B₃N₂P (space group Imm2), +2.4% biaxial strain in the (100) plane
functional: r2SCAN meta-GGA
remark: without LO-TO splitting
highest zone-center phonon: 951 cm-1

hexagonal-diamond Ge (space group P63/mmc), +1% uniaxial strain along [1-100]
functional: r2SCAN meta-GGA
remark: without LO-TO splitting
highest zone-center phonon: 294 cm-1
experimental value: unstrained Ge (4-layer polytype, P63/mmc): highest zone-centre phonon = 299 cm⁻¹ (powder, Raman)

In₂Al₂AsSb₃ (space group P-4m2)
functional: DFT-LDA
remark: without LO-TO splitting
highest zone-center phonon: 328 cm-1

Mg3Zn2O5 (space group C2/m), -0.75% biaxial strain in the (010) plane
functional: GGA-PBEsol
remark: without LO-TO splitting
highest zone-center phonon: 556 cm-1

CdZn₃S₃Te (space group Cm), +3% uniaxial strain along [100], other dimensions held
functional: GGA-PBEsol
remark: without LO-TO splitting
highest zone-center phonon: 287 cm-1

Pt2Cu2Al (space group I4/mmm), on the lattice of Co2Cu2Al
functional: EAM (force field)
remark: without LO-TO splitting
highest zone-center phonon: 305 cm-1

In₂Ga₄PBi₅ (space group P3m1)
functional: GGA-PBEsol
remark: without LO-TO splitting
highest zone-center phonon: 313 cm-1

1T-SiTe₂, -2% uniaxial strain along [11-20]
functional: BEEF-vdW
remark: without LO-TO splitting
highest zone-center phonon: 294 cm-1

KInW₂O₈ (space group P-3m1), on the lattice of RbInW2O8
functional: GGA-PBEsol
remark: without LO-TO splitting
highest zone-center phonon: 992 cm-1

MgBeSn2P2As2 (space group P1)
functional: HSE06 hybrid DFT
remark: without LO-TO splitting
highest zone-center phonon: 532 cm-1

In₂AlNAs₂ (space group I-4m2)
functional: PET-OMat-S (machine-learned potential)
remark: without LO-TO splitting
highest zone-center phonon: 405 cm-1

Cu₂GeS₃ (space group Imm2)
functional: GGA-PBEsol
remark: without LO-TO splitting
highest zone-center phonon: 386 cm-1

Zr₃SSe₅ (space group P3m1)
functional: DFT-LDA
remark: without LO-TO splitting
highest zone-center phonon: 316 cm-1

CdClI (space group P3m1)
functional: rVV10
remark: without LO-TO splitting
highest zone-center phonon: 179 cm-1

HfSi₃C₄ (space group P-4m2)
functional: SevenNet-0 (machine-learned potential)
remark: without LO-TO splitting
highest zone-center phonon: 824 cm-1

MgSnO₃ (space group Pnma)
functional: HSE06 hybrid DFT
remark: without LO-TO splitting
highest zone-center phonon: 732 cm-1

Sn₂GeSiO₈ (space group Cmmm)
functional: PET-MAD-S 1.6+D3(BJ) (machine-learned potential)
remark: without LO-TO splitting
highest zone-center phonon: 839 cm-1

bismuthinite (Bi₂S₃), +2.4% shear strain between [010] and [100]
functional: PET-OMat-S+D3(BJ) (machine-learned potential)
remark: without LO-TO splitting
highest zone-center phonon: 296 cm-1

Ba2Bi3 (space group Immm), -2% biaxial strain in the (001) plane
functional: r2SCAN meta-GGA
remark: without LO-TO splitting
highest zone-center phonon: 112 cm-1

InS (space group R3m)
functional: r2SCAN+D3(BJ)
remark: without LO-TO splitting
highest zone-center phonon: 296 cm-1
experimental value: InS (Pnnm): highest zone-centre phonon = 317.6 cm⁻¹ (single crystal, 300 K, Raman scattering)

CaNb2O5 (space group Pmmn)
functional: GGA-PBEsol
remark: without LO-TO splitting
highest zone-center phonon: 812 cm-1

CaCuBiTe₃ (space group P2₁/m)
functional: PET-OMat-S (machine-learned potential)
remark: without LO-TO splitting
highest zone-center phonon: 163 cm-1

Ba₂Hg₃Ga (space group Pmm2), on the lattice of Ba2Ag3Ga
functional: HSE06 hybrid DFT
remark: without LO-TO splitting
highest zone-center phonon: 158 cm-1

Ga₂AlP₂As (space group P-3m1), at 6 GPa
functional: GFN1-xTB (tight binding)
remark: without LO-TO splitting
highest zone-center phonon: 264 cm-1